{"compound": "Mg-Ni compound MgNi2", "space_group": "Pnma, no. 62", "measured": "MgNi2 (P63/mmc): volume = 13.29 Å³/atom (diffraction)", "method": "r²SCAN+rVV10", "atomic volume [Å^3/atom]": 12.2}
{"compound": "Ru-Rh-Al compound Ru2RhAl3", "space_group": "P4/mmm, no. 123", "method": "AM05", "atomic volume [Å^3/atom]": 13.2}
{"compound": "Sn5Se4Te", "space_group": "Immm", "method": "r²SCAN", "atomic volume [Å^3/atom]": 28.3}
{"compound": "Ga2SSe2", "space_group": "I4_1md, no. 109", "system": "P = 2 GPa", "method": "PET-OMat-S (machine-learned potential)", "atomic volume [Å^3/atom]": 26.8}
{"compound": "Au", "space_group": "Fm-3m", "system": "-1.5% biaxial strain in the (111) plane", "measured": "unstrained Au (Fm-3m): volume = 16.96 Å³/atom (diffraction)", "method": "PET-OMAD-S (machine-learned potential)", "atomic volume [Å^3/atom]": 16.8}
{"compound": "In3BP2Sb2", "space_group": "Pm, no. 6", "method": "SevenNet-l3i5 (machine-learned potential)", "atomic volume [Å^3/atom]": 23.7}
{"compound": "Cr-Rh-Pt-Pd compound CrRhPtPd", "space_group": "P4mm, no. 99", "system": "(100) in-plane biaxial strain of -3%", "method": "r²SCAN", "atomic volume [Å^3/atom]": 13.7}
{"compound": "Sr-Au-Bi compound SrAuBi", "space_group": "P-6m2, no. 187", "measured": "SrAuBi (P63/mmc): volume = 28.80 Å³/atom (diffraction)", "method": "PET-MAD-S 1.6 (machine-learned potential)", "atomic volume [Å^3/atom]": 30.3}
{"compound": "SrAgTeCl", "space_group": "P4/nmm, no. 129", "method": "GGA-PBEsol", "atomic volume [Å^3/atom]": 25.5}
{"compound": "ordered In0.5Ga0.5F3", "space_group": "R-3, no. 148", "method": "r²SCAN", "atomic volume [Å^3/atom]": 12.9}
{"compound": "ordered PbSn0.5Si0.5P2", "space_group": "I-4, no. 82", "method": "GGA-PBEsol", "atomic volume [Å^3/atom]": 23.8}
{"compound": "Al5InP2As4", "space_group": "P3m1, no. 156", "system": "uniaxially strained by +2% along [1-100]", "method": "PET-OMAD-S (machine-learned potential)", "atomic volume [Å^3/atom]": 23.1}
{"compound": "C3Si", "space_group": "Imm2, no. 44", "method": "LDA", "atomic volume [Å^3/atom]": 8.9}
{"compound": "Ag5Au2", "space_group": "C2/m", "system": "+1% biaxial strain in the (100) plane", "method": "r²SCAN", "atomic volume [Å^3/atom]": 17.5}
{"compound": "C10H6F2AuI4N2", "space_group": "P-1, no. 2", "method": "r²SCAN+D3(BJ)", "atomic volume [Å^3/atom]": 17.1}
{"compound": "NaAuTeSe2", "space_group": "C2/c, no. 15", "method": "GGA-PBEsol", "atomic volume [Å^3/atom]": 25.9}